First-principles data

Y3GaSe2 [Immm], -1% equibiaxial strain in (001) | r2SCAN | volume per atom: 24.3 A^3/atom
MoN2 [P63/mmc] | WC | volume per atom: 9.3 A^3/atom
α-SnSe, uniaxially strained by +1.6% along [100] | LDA | volume per atom: 25.9 A^3/atom [expt.: unstrained SnSe (Fm-3m): volume 27.27 Å³/atom (diffraction)]
Hf2ZrSe2Te4 [P3m1], +1.6% uniaxial strain along [11-20] | rVV10 | volume per atom: 29.8 A^3/atom
Li3Tl [Fm-3m] | SCAN | volume per atom: 17.8 A^3/atom [expt.: volume 18.55 Å³/atom (diffraction)]
Hg2SnGeAs4 [I-42m] | LDA | volume per atom: 26.0 A^3/atom
Ge11C5 [P3m1] | PET-MAD-S 1.6 (machine-learned potential) | volume per atom: 17.2 A^3/atom
Ta2Pd [I4/mmm] | HSE12s | volume per atom: 16.7 A^3/atom
Z-phase NbCrN, uniaxially strained by -2% along [001] | r2SCAN+SOC | volume per atom: 11.0 A^3/atom [expt.: unstrained NbCrN (P4/nmm): volume 11.36 Å³/atom (diffraction)]
Hf3BN2 [Immm] | PBEsol | volume per atom: 12.1 A^3/atom
ordered ZnS0.25Te0.75 [Pmm2] | SevenNet-0 (machine-learned potential) | volume per atom: 27.1 A^3/atom
YNb2Ge2 [I4/mmm] | rSCAN | volume per atom: 19.6 A^3/atom